compound  symmetry  functional  result  expt.
BaEu2ZnO5  Pnma, orthorhombic  revPBE+D3  net magnetic moment μ 1.33 μB per atom  -
hexagonal yttrium orthoaluminate  P6_3/mmc, hexagonal  RPBE  enthalpy of formation -3.04 eV/atom  YAlO3 (perovskite, Pnma): formation enthalpy -1813.4 kJ/mol, or -3.7589 eV/atom (298 K)
DyCuGe  P63mc  revPBE+D3  volume per atom 17.9 Å³ per atom  -
karrooite (magnesium dititanate)  -  optB86b-vdW  volume per atom 11.4 Å³ per atom  volume 11.37 Å³/atom (diffraction)
UO  Fm-3m  revTPSS  enthalpy of formation -2.28 eV/atom  -
hcp Ru  P63/mmc  B3LYP  a 2.728 angstrom; unit cell dimension c 4.282 angstrom  a = 2.706, c = 4.282 Å (polycrystal, X-ray diffraction)
CeMoO4Cl  Pc, monoclinic  revPBE+D3  net magnetic moment μ 0.14 μB per atom  -
rocksalt calcium oxide  -  HSEsol  volume per atom 13.4 Å³ per atom  volume 13.92 Å³/atom (298 K, diffraction)